Ge2Si9C [No. 8] / optB88-vdW / computed largest gap near EF: 0.496 eV / computed HOMO-LUMO gap: 0.496 eV
MgZn2O3 [No. 20], copper substituting for magnesium (Cu_Mg), 1/8 substitution / DFT-HSE06 / computed largest gap near EF: 2.978 eV / computed HOMO-LUMO gap: 2.978 eV / cell spin magnetic moment: 1 μ_B / maximum atom-resolved spin moment: 0.778 μ_B; vs measured: MgZn2O3 (alloy, P63mc): band gap = 3.99 eV (film, optical transmission)